With PET-OMat-S (machine-learned potential), we obtain for Ti2PtAu (space group P4/mmm) a V/N of 16.2 Å^3/atom.
Calculations on CSi3 (space group P-3m1) with PET-OMAD-S (machine-learned potential) yield a V/N of 14.5 Å^3/atom.
With PBE, we obtain for VNbC2 (space group P4/mmm) a V/N of 10.3 Å^3/atom.
With WC, we obtain for MnFeCo3Pd3 (space group R-3m) a V/N of 12.7 Å^3/atom.
Calculations on cubic RbPbBr3 with SevenNet-l3i5 (machine-learned potential) yield a V/N of 42.9 Å^3/atom.
With PBEsol, we obtain for alpha-Al2O3 a V/N of 8.6 Å^3/atom. In experiments on it, the volume is 8.47 Å³/atom (diffraction).
Calculations on TiCoCu2 (space group P4mm) with PBEsol yield a V/N of 12.1 Å^3/atom.
With PBEsol, we obtain for CoPdNi2Ge4 (space group Pm) (-0.75% uniaxial strain along [100]) a V/N of 13.6 Å^3/atom.